* Ge2N2O (1 1 0) (#36), thickness t = 19.7 Å: PBEsol ionization potential 6.65 eV
* rhombohedral NbKO3, W dopant on a Nb site (W_Nb), 25% W substitution: r2SCAN (remark: doubtful: the moment doesn't fit the electron count, so bands are partly filled on this k-mesh) total magnetization of the cell 0.625 Bohr magnetons, highest spin magnetic moment among all atomic sites 0.219 Bohr magnetons
* HgY (1 1 0) (#221), thickness t = 15.6 Å: r2SCAN (remark: doubtful) near-Fermi-level density of states (DOS, window half-width ≈ 0.2 eV) 0.824 states/eV per atom
* ZrHf2S4Se2 (#12): PBE+D3(BJ) volume 22.7 A^3/atom
* Al2Cu (P-3m1): r2SCAN near-Fermi-level density of states (DOS, window half-width ≈ 0.2 eV) 0.251 states/eV per atom, ⟨vF⟩ 9.675 10⁵ m/s
* GaSrLi3Te4 (#215), neutral vacant Te site (Va_Te), simulation box of 36 atoms: HSE06+D3(BJ) calculated energy gap between occupied and unoccupied states 1.349 eV
* Heusler GaMnCo2: r2SCAN total magnetic moment per atom 1.08 μB per atom [experiment: saturation moment per atom 1.01 μB (cubic Heusler)]
* TiCrS2 (P-3m1), (10-10) surface, 5.9 Å film: PBE total magnetic moment per atom 0.99 μB per atom
* AlPO4 (0 0 1) (#4), thickness t = 4.5 Å: PBEsol ionization potential 8.28 eV
* In3NAs2 (1 0 0) (#44), thickness t = 4.0 Å: PBEsol nearest-neighbor distance averaged over all atoms 2.248 Å, extent of the slab's atomic coordinates along the surface normal 3.156 Å, minimum nearest-neighbour distance 2.065 Å
* Co2Rh (10-10) (#164), thickness t = 4.5 Å: SevenNet-0 (machine-learned potential) E_surf 2.17 J/m2
* SnSb2Te4 (#166): LDA volume 31.2 A^3/atom [experiment: volume 31.94 Å³/atom (diffraction)]
* ZnBeS2 (11-20) (#160), thickness t = 9.0 Å: PBEsol electron affinity χ 3.61 eV
* AuI (#138), 2D slab, 1-layer slab: rVV10 ionization potential 4.92 eV
* ordered Sc0.5Ga0.5N (11-20) (#156), thickness t = 6.7 Å: PBEsol electron affinity χ 2.46 eV
* B20 NiSi (P213), (001) surface, 11.2 Å film: optB88-vdW work function Φ 4.92 eV [experiment: NiSi (Pnma): work function 4.82 eV]
* In3PAs2 (#119), neutral interstitial As (As_i), biaxially strained by -1.5% in the (001) plane, cell of 30 atoms: HSE06 highest spin magnetic moment among all atomic sites 0.241 Bohr magnetons
* CsKNO8I (I-4m2): r2SCAN (remark: doubtful: the average over energy may be far from the value at the Fermi level itself, and can even change the other way) near-Fermi-level density of states (DOS, window half-width ≈ 0.4 eV) 0.639 states/eV per atom
* MoFeSi2, slab model of the (001) surface, ≈9-Å-thick layer with the outermost Mo substituted by Ta, indices in the ordered crystal's lattice basis: PBE near-Fermi-level density of states (DOS, window half-width ≈ 0.2 eV) 0.684 states/eV per atom, electron spin polarization in an energy window around EF -23.09 %, highest spin magnetic moment among all atomic sites 1.007 Bohr magnetons
* CuLiBr2 (1 0 0) (#31), thickness t = 8.0 Å: PBE (remark: doubtful: it includes the strain energy of another functional's geometry) E_surf 0.09 J/m2
* ordered W0.5Mo0.5Si2 (#12): optB88-vdW near-Fermi-level density of states (DOS, window half-width ≈ 0.2 eV) 0.087 states/eV per atom
* WMoS3Te, sheet: r2SCAN lattice constant a 3.279 Å, cell length b 5.635 Å, distance between the outermost atomic planes 3.479 Å
* InGa7Se8 (P-42m): LDA (remark: doubtful: it includes the strain energy of another functional's geometry) E_f -0.39 eV atom⁻¹
* CuP2 (#14), neutral interstitial Cu (Cu_i), 24-site supercell, μ_P at the P-rich limit: r2SCAN+D3(BJ) (remark: doubtful: it includes the strain energy of another functional's geometry) formation enthalpy 2.21 eV
* B4 MgO (11-20), thickness t = 9.9 Å: r2SCAN electron affinity χ 2.08 eV [experiment: MgO (rocksalt, Fm-3m): electron affinity 0.85 eV (300 K)]
* Al2SrSi2 (#164), Sn dopant on an Al site (Sn_Al), 1 out of 12: LAK (remark: doubtful: it includes the strain energy of another functional's geometry) substitutional energy 1.21 eV
* ordered MoTe0.5S1.5 (#8), 2D slab, 1-layer slab: LDA (remark: doubtful: it includes the strain energy of another functional's geometry) E_f -0.80 eV atom⁻¹
* NiPt2Pd3Si2Ge (#6): WC near-Fermi-level density of states (DOS, window half-width ≈ 0.4 eV) 0.254 states/eV per atom
* NiIrSi2 (Pmn21), Cu substituting for Ir, 25% Cu: PBEsol near-Fermi-level density of states (DOS, window half-width ≈ 0.4 eV) 0.245 states/eV per atom
* SnZnO3 (0 0 1) (#12), thickness t = 11.6 Å: rigid-ion Morse (force field) E_surf 1.06 J/m2
* PdPtGeSi (0 1 0) (#26), thickness t = 12.2 Å: MS2 near-Fermi-level density of states (DOS, window half-width ≈ 0.2 eV) 0.377 states/eV per atom
* Hg3Cd3S3Te2Se (#157): PET-OMAD-S+D3(BJ) (machine-learned potential) volume 27.6 A^3/atom